Computed values

[PBEsol0] rubidium sulfide (Rb2S) (space group Fm-3m), in the Rb2Se lattice: calculated band-gap energy = 3.31 eV
[PBE] KLiBr2 (space group P4/mmm): atomic volume = 30.9 A^3/atom
[r²SCAN] delta-titanium hydride: atomic volume = 7.1 A^3/atom; vs lab value: volume = 7.25 Å³/atom (diffraction)
[PET-OMat-S (machine-learned potential)] antifluorite magnesium silicide, under uniaxial strain of +1.5% in the [001] direction: strain energy per atom = 1.781 meV/atom, σ (uniaxial, tension positive) = 1.729 GPa